First-principles data

Within r²SCANh, LiZnAl3P4 (space group #215) is found to have a calculated min. direct gap of 2.30 eV, a calculated density of 2.72 g/cm³ and a formation energy with respect to competing phases of 44 meV/atom.

ditellurium chloride (Te2Cl) (space group #69) was studied in r²SCAN+D4, where its formation energy from the elements equals -0.2 eV per atom.

Within PBEsol+DMFT at 600 K with a fixed double counting, Co2SeS3 (space group #6) (double counting: fixed, kelvin: 600) is found to have a DMFT magnetic-ion character of the band-edge states (lesser of the two edge values, 0 if there is no gap or a broad band defines it) of 0.0 %.

Within r²SCAN+rVV10, RbKPdS6 (space group #12) is found to have a net magnetic moment μ of 0.0 μB/atom.

Within DFT-PBE, GdAu4In (space group F-43m) is found to have a maximum local magnetic moment of 6.91 μ_B, a μ0M of 0.65 T, a magnitude of the spin polarisation P at the Fermi energy of 35 % and a ferromagnetic stabilization energy relative to the lowest competing magnetic order of 2 meV per magnetic atom.

Within DFT-r2SCAN, LiGaSi2O6 (space group #9) is found to have a cell volume per atom of 17 Å³ per atom. In experiments on LiGaSi2O6 (P21/c), the volume is 10.08 Å³/atom (250 K, diffraction).

Within DFT-r2SCAN, goethite (FeO(OH)) (space group Pnma) is found to have a cell volume per atom of 9 Å³ per atom. Measurements on it find a volume of 8.55 Å³/atom (298 K, diffraction).

RbTmS2 (space group #166) was studied in r²SCAN+rVV10, where its calculated density equals 5.07 g/cm³.

AcMnGe (space group #129) was studied in DFT-PBEsol, where its μ_0M (PBEsol) equals 0.00 T.

iron(III) bromide (FeBr3) (space group #167) was studied in r²SCAN with spin-orbit coupling in second variation, where its orbital moment mL of the most magnetic atom calculated with r²SCAN equals 0.063 μ_B.

Within DFT-HSE06, LiFe2F6 (space group #150) is found to have a maximum local magnetic moment of 4.10 μ_B, a μ0M of 0.63 T and a ferromagnetic stabilization energy relative to the lowest competing magnetic order of -19 meV per magnetic atom.

Within r²SCAN+rVV10, Na2AgLaO3 (space group #123) is found to have a formation energy from the elements of -2.0 eV per atom.

Within DFT-r2SCAN, BiNiReO6 (space group #4) is found to have a calculated density of 6.88 g/cm³, a formation energy with respect to competing phases of 53 meV/atom and an atomisation energy per atom of 4.99 eV per atom.

LaNb2O6 (space group #51) was studied in DFT-r2SCAN, where its formation energy from the elements equals -3.2 eV per atom.

Hg3ReO6 (space group #2) was studied in r²SCAN+rVV10, where its bulk modulus B equals 25 GPa.

Within r²SCAN+U+rVV10, NaMn2O3(OH) (space group #7) is found to have a formation energy from the elements of -1.8 eV per atom.

lanthanum trihydride (LaH3) (space group #225) was studied in DFT-r2SCAN, where its calculated density equals 5.45 g/cm³, its formation energy with respect to competing phases equals -29 meV/atom and its atomisation energy per atom equals 3.41 eV per atom. In the lab, it shows a density of 5.36 g/cm³ (face-centred cubic).

Within DFT-r2SCAN, ThOSe (space group P4/nmm) is found to have a calculated density of 9.42 g/cm³, a formation energy with respect to competing phases of -98 meV/atom and an atomisation energy per atom of 6.99 eV per atom. As measured, it has a density of 9.49 g/cm³ (PbFCl type, X-ray density, X-ray diffraction).

Within DD-r²SCANH with spin-orbit coupling, SrCdSbF (space group #129) is found to have an Eg^dir − Eg (DD-r2SCANH) of 0.00 eV.

Within DFT-HSE06, zinc hexafluorogermanate (ZnGeF6) (space group #148) is found to have a net magnetic moment μ of 0.0 μB/atom.

LiDyS2 (space group #164) was studied in vdW-DF3-opt2, where its calculated density equals 4.80 g/cm³ and its formation energy with respect to competing phases equals 56 meV/atom.

lanthanum copper oxysulfide (LaCuOS) (space group #129) was studied in r²SCANh, where its formation energy from the elements equals -2.3 eV per atom.

Within DFT-r2SCAN, Th6Mn23-type Zr6Fe23 is found to have a calculated density of 7.50 g/cm³, a formation energy with respect to competing phases of 4 meV/atom, an atomisation energy per atom of 5.01 eV per atom and an electronic density of states at the Fermi level N(EF) of 0.58 per eV per atom.

TlGeBr3 (space group #221) was studied in HSEsol, where its cell volume per atom equals 32 Å³ per atom.